First-principles data

Co (Fm-3m) by GGA-PBEsol → bulk modulus K 244 GPa [lab value: bulk modulus = 182 GPa (300 K)]
Lu2MgO4 (I4/mmm) by GGA-PBEsol → effective mass of electrons 0.34 m_e